Simulation summary

Formula, Space group, Case, Functional, Remark, Result, measured
Y3Sc2AlN6, C2/m, "(010) surface, 14.7 Å film", r2SCAN+rVV10, -, electron affinity (EA) 2.32 eV, -
LaIrRhSnP, No. 129, "neutral Sn-on-Rh antisite (SnRh), 30-atom host supercell, chemical potentials taken from the elemental phases", DFT (r2SCAN), -, energy of formation 2.92 eV, -
SnGe₃STeSe₂, No. 6, -, SevenNet-l3i5 (machine-learned potential), -, frequency of the highest optical mode at Γ in the computed cell 206.7 cm-1, -
WMoS₂Se₂, No. 12, "free-standing 2D crystal, thickness of 2 layers", r2SCAN+D3(BJ), -, "calculated direct gap Eg,dir 1.701 eV", "WMoS2Se2 (alloy, P63/mmc): optical gap = 1.74 eV (nanostructure, UV-Vis absorbance)"
Sb4SSe3Te2, Cm, "neutral Sb vacancy (site 3 of 4), 30-atom cell, from the pure elements", DFT (LDA), doubtful: it includes the strain energy of another functional's geometry, energy of formation 2.58 eV, -
VRh3, Pm-3m, "Ti substituting for V, 25% Ti", vdW-DF3-opt1, -, density of states within about 0.4 eV of the Fermi energy 0.730 states/eV per atom, -
Fr₃As, No. 194, -, hybrid DFT (HSE06), doubtful: it includes the strain energy of another functional's geometry, E_form -0.20 eV per atom, -
CaCu₂O₃, No. 59, "substitutional Zn on the Ca site (ZnCa), 1/8 substitution", DFT (r2SCAN), -, density of states within about 0.4 eV of the Fermi energy 0.275 states/eV per atom, -
Sc₃GaAl₄N₈, No. 8, "substitutional Ti on the Sc site (TiSc) (site 1 of 3), 1/6 substitution", hybrid DFT (HSE06), -, ΔE_sub 1.05 eV, -
Lu₃ScC₂F₄, No. 8, -, DFT (r2SCAN), doubtful, CBM effective mass 0.56 m_0, -
Cd₃InAlO₆, No. 160, "neutral O vacancy (VO) (site 2 of 6), 33-atom host supercell, chemical potentials taken from the elemental phases", DFT-PBEsol, -, energy of formation 2.27 eV, -
W3VS4Se4, P3m1, "neutral W vacancy (next to 6 Se), 36-atom cell", r2SCAN+D3(BJ)-ATM, -, density of states within about 0.4 eV of the Fermi energy 0.302 states/eV per atom; spin polarization around the Fermi energy -11.17 %; total magnetic moment per cell 3.016 μ_B; maximum spin magnetic moment on a single atom 0.991 μ_B, -